| Crystal | Space group | System | experiment | Theory | Result |
|---|---|---|---|---|---|
| Li₂RhGa | F4̄3m | - | volume = 13.72 Å³/atom (diffraction) | PET-OMat-S (machine-learned potential) | mean atomic volume 13.5 Å^3/atom |
| magnesium scandium selenide spinel | - | - | - | PET-MAD-S 1.6+D3(BJ) (machine-learned potential) | mean atomic volume 24.5 Å^3/atom |
| Li₃Au | Fm3̄m | - | volume = 15.64 Å³/atom (diffraction) | SCAN | mean atomic volume 14.6 Å^3/atom |
| TaSnSe4 | - | sheet, +3% uniaxial strain along a shortest lattice vector, other dimensions held | - | GGA-PBEsol | vacuum work function 5.35 eV |
| Cd₄HfSnO₈ | P2/m | +1% isotropic strain within the (010) plane | - | GGA-PBE | mean atomic volume 13.5 Å^3/atom |
| ZrTiNb₄N₆ | C2 | +0.8% isotropic strain within the (001) plane | - | GGA-PBEsol | calculated E_g 0.00 eV |
| aluminum (Al) | Fm3̄m | - | - | GGA-PBE | average DOS within approximately ±0.2 eV of the Fermi level 0.403 states/eV per atom; mean magnitude of the group velocity on the Fermi surface 15.13 10⁵ m/s |
| MgZr₂N₃Cl | P4/mmm | - | - | r²SCAN | bulk elastic modulus 166 GPa |
| Sn3CGe2 | I-4m2 | +2.25% biaxial strain in the (001) plane | - | PBEsol+D3 | average DOS within approximately ±0.2 eV of the Fermi level 0.193 states/eV per atom |
| TaWS2Se2 | P-6m2 | +0.8% uniaxial strain along [11-20] | - | GGA-PBE | average DOS within approximately ±0.2 eV of the Fermi level 0.436 states/eV per atom |
| rock salt zinc sulfide | Fm3̄m | - | ZnS (8-layer polytype, P63mc): volume = 19.71 Å³/atom (diffraction) | DFT-LDA | mean atomic volume 15.4 Å^3/atom |
| HfTiZr₂O₈ | I4̄2m | -0.75% [001] uniaxial strain | - | GGA-PBE | calculated E_g 3.37 eV |